Within PET-MAD-S 1.6 (machine-learned potential), Hg3STe2 (Imm2) is found to have an atomic volume of 32.1 Å3/atom.
Within PBEsol, CsNaSe (P42/mmc) (remark: doubtful) is found to have an average high-frequency dielectric constant of 4.033 and a polarization-averaged long-wavelength refractive index of 2.008.
Within PBEsol, LiN3 (R-3m) (remark: without LO-TO splitting) is found to have a highest Γ-point phonon frequency of 2239 1/cm. As measured, LiN3 (C2/m) has a highest zone-centre phonon of 2092 cm⁻¹ (infrared-active asymmetric azide stretch).
Within r2SCAN, Mg3ZnO4 (Cmmm) (at 4 GPa) is found to have an average lattice thermal conductivity at 300 K of 24.79 W/m-K and a directionally averaged lattice thermal conductivity at 300 K without isotope scattering of 26.07 W/m-K.
Pd2W (Immm) (+1% biaxial strain in the (001) plane) was studied in HSEsol (remark: without LO-TO splitting), where its highest Γ-point phonon frequency equals 236 1/cm.
Ag2SbAlSe4 (I-4) was studied in PBEsol, where its electron effective mass m* equals 0.64 m_e.
Within PBEsol, HgGa4P4Se (R3m) is found to have a stiffness matrix element C13 of 41.97 GPa, a stiffness matrix element C33 of 166.4 GPa, a stiffness matrix element C44 of 32.48 GPa, a polycrystalline Poisson's ratio ν (Hill average) of 0.277, a longitudinal wave velocity of the polycrystalline aggregate of 4.983 km s⁻¹ and a transverse elastic wave velocity in the polycrystal of 2.767 km s⁻¹.
B4P2AsSb (Amm2) was studied in PET-OMat-S (machine-learned potential), where its incompressibility equals 129 GPa.
Sn5GeSi2C2 (Cm) was studied in HSE06, where its calculated bandgap energy equals 0.00 eV.
Within MACE-MPA-0 (machine-learned potential), TiSc2C2 (C2/c) is found to have an isotropic shear modulus μ (Hill approximation) of 79.59 GPa, an aggregate Young's modulus Y (VRH) of 195.3 GPa, a polycrystalline Poisson's ratio ν (Hill average) of 0.227, a longitudinal wave velocity of the polycrystalline aggregate of 7.755 km s⁻¹, a transverse elastic wave velocity in the polycrystal of 4.608 km s⁻¹ and a Debye temperature from elastic wave velocities of 625.3 K.
Within r2SCAN, Mg2SrAsP (P-3m1) (2 + 2 superlattice) is found to have an average lattice thermal conductivity at 300 K of 6.542 W/m-K, a basal-plane (⊥ c) lattice thermal conductivity at T = 300 K of 7.277 W/m-K, a c-axis lattice thermal conductivity at 300 K of 5.071 W/m-K and a directionally averaged lattice thermal conductivity at 300 K without isotope scattering of 6.635 W/m-K.
HfCaSb (P4/nmm) was studied in AM05+SOC, where its atomic volume equals 25.5 Å3/atom.